DFT (LDA) run on Ag2CoZr2 in I4/mmm (remark: the magnetic order is undecided) finished: total magnetic moment per atom = 0.00 Bohr magnetons per atom
DFT-HSE06 run on AgNaO4Sc2 in P-3m1 finished: total magnetic moment per atom = 0.00 Bohr magnetons per atom
DFT-r2SCAN run on Na2S3Sn in C2/c finished: total magnetic moment per atom = 0.00 Bohr magnetons per atom
DFT-r2SCAN run on H5LaSr in C2/m finished: total magnetic moment per atom = 0.00 Bohr magnetons per atom
DFT-r2SCAN run on AsAuGe3Rh6 in P-6m2 finished: total magnetic moment per atom = 0.00 Bohr magnetons per atom
r2SCAN+rVV10 run on MgInAlO4 in P2/m finished: total magnetic moment per atom = 0.00 Bohr magnetons per atom
DFT-r2SCAN run on AsTeU in I4/mmm (remark: the magnetic order is undecided) finished: total magnetic moment per atom = 0.80 Bohr magnetons per atom [lab value: saturation moment per atom 0.43 μB (magnetization)]
r2SCAN+rVV10 run on lutetium oxyiodide (LuOI) in P4/nmm finished: total magnetic moment per atom = 0.00 Bohr magnetons per atom